Simulation summary

MgCdZnTe₃ (P3m1, #156) was studied in MACE-MPA-0 (machine-learned potential), where its formation enthalpy equals -0.4 eV/atom.
Ta₂O₅ (Pmm2, #25) (-0.5% [001] uniaxial strain) was studied in PBEsol, where its atomic volume equals 12 Å³ per atom. In the lab, unstrained Ta2O5 (Pmmm) shows a volume of 12.73 Å³/atom (diffraction).
NbHf₃O₈ (P2/m, #10) (+1% [010] uniaxial strain) was studied in PBE, where its strain energy equals 1.234 meV atom⁻¹ and its uniaxial normal stress (compression negative) equals 3.269 GPa.
WS₃ (P4/nmm, #129) was studied in LDA (remark: without LO-TO splitting), where its highest Γ-point phonon frequency equals 549 cm^-1.
Within PET-OMat-S (machine-learned potential), Ta₄NbTiC₄ (C2/m, #12) is found to have a Hill shear modulus of 133.3 GPa, a VRH Young's modulus of 338.4 GPa, a Hill-averaged Poisson ratio of 0.270, an isotropic aggregate VP of 5.961 km s⁻¹, a polycrystalline transverse sound velocity of 3.349 km s⁻¹ and an elastic-constant Debye temperature TD of 474.9 K.
Within LDA, CsKCa₂Sb₂ (Pmmm, #47) is found to have a computed bandgap energy of 0.0 eV.
Within PBEsol, 2H-BaMnO₃ (P6₃/mmc, #194) (under biaxial strain of -2% in the (10-10) plane) (remark: not the ground state) is found to have a computed bandgap energy of 0.0 eV.
Within PBEsol, hcp Zn (P6₃/mmc, #194) (P = 6 GPa) is found to have a change in cell volume of -5.613 %.